Computed values

Crystal, Symmetry, Case, Functional, Remark, Result, measured
Sr2CdPBi, P21/m, -, HSE, -, theoretical Eg^dir 0.543 eV, -
Na3NbS2Se2, Cmm2, -, RS-DDH, -, theoretical Eg^dir 5.280 eV, -
ScGaO3, R-3, -, HSE, -, theoretical Eg^dir 6.015 eV, -
SrPbCl6, R-3m, -, GGA-PBEsol, -, theoretical Eg^dir 1.012 eV, -
N2O, Pnma, at 8 GPa, HSE06+D3, -, theoretical Eg^dir 7.308 eV, -
CoC6N6H3, P-31m, -, HSE, -, theoretical Eg^dir 6.681 eV; mh* (harmonic average over directions) 3.901 m_0, -
Zr2HfS2Se4, P3m1, (0001) plane strained biaxially by +1.5%, PBEsol0, -, theoretical Eg^dir 2.437 eV; median optical excitation energy 5.584 eV, -
NaAg2AlCl6, R3, -, HSE, -, theoretical Eg^dir 4.308 eV, -
Li2BaSiO4, I-42m, -, HSE, -, theoretical Eg^dir 6.512 eV, -
Nb2MoO8, Cmm2, -, B3LYP, -, theoretical Eg^dir 3.232 eV, -
Pb3HgSSe3, Pm, keeping the Cd3HgSSe3 lattice, GLLB-SC, -, theoretical Eg^dir 0.941 eV, -
InGaAlTe3, Cm, -, HSE06+D3(BJ), -, theoretical Eg^dir 1.866 eV, -
Ca2PbCl6, P-31m, "(0001) in-plane biaxial strain of +1.5%, no out-of-plane cell relaxation", LAK, -, theoretical Eg^dir 4.508 eV, -
AlBN2, P-6m2, -, LAK, -, theoretical Eg^dir 3.049 eV, -
Si2H8N2, P21/c, external pressure of 2 GPa, GW (G0W0@HSE06), -, theoretical Eg^dir 5.267 eV, -
alpha-PbO, -, uniaxial strain ε = -2% along [110], r2SCAN+rVV10, -, theoretical Eg^dir 2.548 eV, "unstrained PbO (P4/nmm): smallest direct gap 2.84 eV (300 K, optical absorption)"
Ba2BiBr, R-3m, (0001) plane strained biaxially by -2%, DD-RSH-CAM, -, theoretical Eg^dir 1.617 eV, -
Mg2GeSe4, Fd-3m, -, HSE, -, theoretical Eg^dir 0.186 eV, "Mg2GeSe4 (orthorhombic, Pnma): band gap 2.02 eV (single crystal)"
Pb3Nb2O8, R-3m, -, GGA-PBEsol, -, theoretical Eg^dir 3.161 eV, -
InB4P3Sb2, R3m, -, HSE, doubtful, theoretical Eg^dir 0.826 eV, -
BeZn4S5, R3m, -, GGA-PBEsol, -, theoretical Eg^dir 2.424 eV, -
C12H12N2Te2, P-1, external pressure of 3 GPa, HSE06+D3, -, theoretical Eg^dir 1.977 eV; mh* (harmonic average over directions) 0.920 m_0, -
ZnN6, C2, -, TPSSh, -, theoretical Eg^dir 4.498 eV; median optical excitation energy 6.851 eV, -
CdGeI4, C2/m, -, BEEF-vdW, -, theoretical Eg^dir 2.368 eV, -